{"compound": "tetragonal Ag4 Br1 Cl3", "space_group": "I-42m", "system": "S_Cl center (site 2 of 2), sublattice concentration 1/12", "method": "PET-OMat-S (machine-learned potential)", "remark": "doubtful: it relaxed to a cell whose proportions differ from the given one's by over 8%", "substitution energy E_sub [eV]": 1.50}
{"compound": "cadmium silicon phosphide chalcopyrite", "system": "Ta_Cd center, sublattice concentration 1/10", "method": "r2SCAN meta-GGA", "a [angstrom]": 5.668, "c-axis length [angstrom]": 10.54, "mean dopant–neighbour distance over the 4 closest atoms [angstrom]": 2.434, "lattice volume change on a per-atom basis [%]": -0.338}
{"compound": "tetragonal In1 La2 Pd4 Zn3", "space_group": "P-4m2", "system": "V_La^× center, 30-atom supercell, referenced to the pure elements", "method": "r²SCAN+SOC", "remark": "doubtful: it includes the strain energy of another functional's geometry", "defect formation enthalpy ΔHf [eV]": 3.71}
{"compound": "orthorhombic Ba3 Sr1", "space_group": "Cmcm", "system": "(001) slab, 3.4 Å thick", "method": "PET-OMAD-S (machine-learned potential)", "specific surface energy [J/m^2]": 0.33}
{"compound": "ZrSSe", "space_group": "Pmn21", "system": "Te substituting for S (site 2 of 2), 6.25% Te", "observed": "undoped ZrSSe (alloy, P-3m1): band gap 1.32 eV (optical absorption)", "method": "HSE06+D3(BJ)", "computed maximum bandgap in the neighbourhood of the Fermi energy [eV]": 1.046, "computed gap between the highest occupied and lowest unoccupied levels [eV]": 1.046}
{"compound": "monoclinic barium titanate (BaTiO3)", "space_group": "P2_1/m", "method": "HSE06 hybrid DFT", "a [angstrom]": 5.685, "b [angstrom]": 5.339, "c-axis length [angstrom]": 6.710}
{"compound": "monoclinic Al1 Cs1 Te2", "space_group": "C2/c", "system": "(001) slab, 11.9 Å thick", "method": "HSE06 hybrid DFT", "CBM depth below vacuum [eV]": 2.36}
{"compound": "monoclinic Ge1 Ir1 Mn2 Sc3 Sn2", "space_group": "Pm", "method": "PBEsol+DMFT", "largest paramagnetic-state d-shell local moment at long times [Bohr magnetons]": 3.420, "highest instantaneous on-site magnetic moment of the d electrons [Bohr magnetons]": 3.589}